(11-20) ordered Sr0.5Ca0.5Br2 surface in R-3m, #166, d_slab = 7.8 Å by RPBE → electron affinity 2.03 eV
(010) In2GaP2As surface in Imm2, #44, d_slab = 4.2 Å by PBE → electron affinity 3.87 eV
wurtzite GaP in P63mc, (10-10) surface, 13.3 Å film by HSE06@PBE → electron affinity 3.61 eV; vs experimental value: GaP (cubic, F-43m): electron affinity = 4 eV
PbS in P63mc, (11-20) surface, 6.2 Å film by r²SCAN → electron affinity 3.77 eV; vs experimental value: PbS (Fm-3m): electron affinity = 4.6 eV (300 K)
1T-SnSSe, free-standing 2D crystal, layer number N = 1 by PBE0@PBE (remark: doubtful) → electron affinity 4.52 eV
(110) BaThTe4 surface in C2/m, #12, d_slab = 11.4 Å by PBEsol → electron affinity 3.67 eV
hexagonal La2O3 in P-3m1, (0001) surface, 18.6 Å film by RPBE+D3 → electron affinity 1.35 eV; vs experimental value: La2O3 (P-3m1): electron affinity = 1.9 eV
(010) monoclinic ZrO2 surface, d_slab = 5.2 Å by PBEsol → electron affinity 1.58 eV; vs experimental value: ZrO2 (phase not stated): electron affinity = 2.5 eV
TiO2(B) in C2/m, #12, (001) surface, d_slab = 19.0 Å by LAK → electron affinity 4.30 eV; vs experimental value: TiO2 (rutile, P42/mnm): electron affinity = 3.9 eV (approximate)
(110) zinc-blende CdSe surface, d_slab = 12.9 Å by RPBE → electron affinity 4.28 eV; vs experimental value: CdSe (hexagonal, P63mc): electron affinity = 4.95 eV
(111) cubic Ag2O surface in Pn-3m, #224, d_slab = 10.9 Å by HSE06 → electron affinity 4.23 eV
β-Ga2O3 in C2/m, (100) surface, 11.9 Å film by PBE → electron affinity 4.75 eV; vs experimental value: electron affinity = 4 eV (single crystal, (100) face, photoemission spectroscopy)
(11-20) Mg2ZnSTe2 surface in P3m1, #156, d_slab = 8.7 Å by HSE06@PBE → electron affinity 3.51 eV
CaH2O2, free-standing 2D crystal by PBE → electron affinity 1.22 eV
HfZrSeS2O3, free-standing 2D crystal by PBE (remark: doubtful) → electron affinity 4.24 eV
(010) ZrS2 surface in P21/c, #14, d_slab = 9.5 Å by vdW-DF-cx → electron affinity 3.18 eV